Simulation summary

rock-salt magnesium monoxide by PBE+D3(BJ) => mean clamped-ion dielectric constant 3.186, static refractive index n(0) averaged over directions 1.785, birefringence (ne − no) 0.000; vs experiment: electronic permittivity = 2.95 (NaCl type, infrared reflectivity oscillator fit), refractive index = 1.74 (periclase, visible light)
indium gallium zinc oxide [R3m, rhombohedral] by PBEsol (remark: doubtful) => mean clamped-ion dielectric constant 4.589, static refractive index n(0) averaged over directions 2.142; vs experiment: InGaZnO4 (phase not stated): electronic permittivity = 3.6
zinc telluride [F-43m, cubic], +2% (111) biaxial strain by PBE (remark: doubtful) => mean clamped-ion dielectric constant 9.353; vs experiment: unstrained ZnTe (F-43m): electronic permittivity = 7.3 (optical dielectric constant)
gallium mononitride [P63/mmc, hexagonal] by PBE => mean clamped-ion dielectric constant 8.713, static refractive index n(0) averaged over directions 2.952; vs experiment: GaN (P63mc): electronic permittivity = 5.3; GaN (hexagonal, P63mc): refractive index = 2.4
2H-tungsten(IV) selenide, under biaxial strain of +3.6% in the (0001) plane, other dimensions fixed by PBE+D3(BJ) (remark: doubtful) => mean clamped-ion dielectric constant 13.27, static refractive index n(0) averaged over directions 3.643; vs experiment: unstrained WSe2 (P63/mmc): refractive index = 4.5 (at 589 nm, only one index listed)
CdZnSn2O6 [R3] by PBEsol (remark: doubtful) => mean clamped-ion dielectric constant 4.931, static refractive index n(0) averaged over directions 2.220
Na2Be3S4 [P-6m2, hexagonal] by PBE+D3 => mean clamped-ion dielectric constant 3.772, static refractive index n(0) averaged over directions 1.942, birefringence (ne − no) -0.327
rutile hafnium(IV) oxide by PBE => mean clamped-ion dielectric constant 4.568, static refractive index n(0) averaged over directions 2.137, birefringence (ne − no) 0.130; vs experiment: HfO2 (phase not stated): electronic permittivity = 4 (from refractive index squared), refractive index = 1.95 (infrared)
K2VPO6 [Fm-3m, cubic], under an applied pressure of 9 GPa by PBE (remark: doubtful) => mean clamped-ion dielectric constant 9.705, static refractive index n(0) averaged over directions 3.115
half-Heusler TiNiSi, under uniaxial strain of +0.8% in the [111] direction by PBE (remark: doubtful) => mean clamped-ion dielectric constant 21.71, static refractive index n(0) averaged over directions 4.660
sphalerite zinc monoselenide, +3.6% (001) biaxial strain by PBEsol (remark: doubtful) => mean clamped-ion dielectric constant 7.688, static refractive index n(0) averaged over directions 2.773; vs experiment: unstrained ZnSe (F-43m): electronic permittivity = 6.2, refractive index = 2.4462 (polycrystal, at 2000 nm, 293 K)
ScAlN2 [P4/mmm] by PBEsol (remark: doubtful) => mean clamped-ion dielectric constant 10.53
wurtzite GaP [P63mc] by PBEsol (remark: doubtful) => mean clamped-ion dielectric constant 10.39, static refractive index n(0) averaged over directions 3.223; vs experiment: GaP (F-43m): refractive index = 3.3 (300 K); GaP (cubic, F-43m): electronic permittivity = 8.8
CaZn2P2 [P-3m1, trigonal], -0.75% (11-20) biaxial strain by PBEsol (remark: doubtful) => mean clamped-ion dielectric constant 11.43, static refractive index n(0) averaged over directions 3.380
AlBN2 [P3m1], -0.8% biaxial strain in the (0001) plane by PBE => mean clamped-ion dielectric constant 4.893
zinc tin trioxide [R3c, rhombohedral] by PBE (remark: doubtful) => mean clamped-ion dielectric constant 5.042, static refractive index n(0) averaged over directions 2.245
zinc-blende cadmium monosulfide by PBE+D3 (remark: doubtful) => mean clamped-ion dielectric constant 6.246, static refractive index n(0) averaged over directions 2.499; vs experiment: electronic permittivity = 5.27 (zincblende), refractive index = 2.5 (hawleyite, at 589 nm)
K4ZnP2 [R-3m, rhombohedral], +4.5% (0001) biaxial strain by r2SCAN (remark: doubtful) => mean clamped-ion dielectric constant 4.282
MgZn2O3 [P-3m1] by r2SCAN => mean clamped-ion dielectric constant 4.141
rhombohedral barium metatitanate, +3% (0001) biaxial strain by LDA => mean clamped-ion dielectric constant 5.264, static refractive index n(0) averaged over directions 2.294, birefringence (ne − no) -0.204; vs experiment: unstrained BaTiO3 (P4mm): electronic permittivity = 5.8 (from n squared); unstrained BaTiO3 (cubic): refractive index = 2.42 (single crystal, above 130 C); unstrained BaTiO3 (tetragonal, P4mm): size of the birefringence = 0.055 (single crystal, 298 K, negative, n_c - n_a = -0.055)
beta-trisilicon tetranitride by PBE => mean clamped-ion dielectric constant 4.251; vs experiment: electronic permittivity = 4
zinc-blende aluminum monophosphide by LDA => mean clamped-ion dielectric constant 8.321, static refractive index n(0) averaged over directions 2.885, birefringence (ne − no) 0.000; vs experiment: electronic permittivity = 7.54, refractive index = 3.03 (near the band-gap wavelength)
rutile (titanium(IV) oxide), +0.5% (001) biaxial strain by PBEsol => mean clamped-ion dielectric constant 7.930, static refractive index n(0) averaged over directions 2.816; vs experiment: unstrained TiO2 (rutile, P42/mnm): electronic permittivity = 7.37 (weighted mean over directions), refractive index = 2.7 (visible)
t-barium tin tetrafluoride, under uniaxial strain of +3% in the [110] direction by PBE+D3(BJ) => mean clamped-ion dielectric constant 3.157, static refractive index n(0) averaged over directions 1.777
aurous sulfate [Fddd, orthorhombic] by PBE+D3(BJ) (remark: doubtful) => mean clamped-ion dielectric constant 4.184, static refractive index n(0) averaged over directions 2.046
BaCuTeF [P4/nmm, tetragonal] by PBEsol (remark: doubtful) => mean clamped-ion dielectric constant 7.275, static refractive index n(0) averaged over directions 2.697
cadmium dichloride [P-4m2, tetragonal] by PBE+D3 => mean clamped-ion dielectric constant 3.182, static refractive index n(0) averaged over directions 1.784, birefringence (ne − no) -0.072; vs experiment: CdCl2 (R-3m): refractive index = 1.85 (at 589 nm, middle principal value)
zirconium disulphide [Pca21, orthorhombic], under uniaxial strain of -0.75% in the [100] direction by PBEsol (remark: doubtful) => mean clamped-ion dielectric constant 13.46, static refractive index n(0) averaged over directions 3.669; vs experiment: unstrained ZrS2 (P-3m1): electronic permittivity = 9.23 (in the basal plane, infrared reflectivity), refractive index = 3.14 (in the basal plane)
SrCaNCl [R3m, rhombohedral] by r2SCAN => mean clamped-ion dielectric constant 4.284
zinc-blende aluminium arsenide [F-43m, cubic], under an applied pressure of 2 GPa by PBE => mean clamped-ion dielectric constant 9.354; vs experiment: AlAs (F-43m) at ambient pressure: electronic permittivity = 8.16
ordered Ba0.5Sr0.5F2 [P4/nmm, tetragonal] by PBE => mean clamped-ion dielectric constant 2.328, static refractive index n(0) averaged over directions 1.526, birefringence (ne − no) 0.002
InAl2N3 [P3m1] by PBEsol (remark: doubtful) => mean clamped-ion dielectric constant 5.918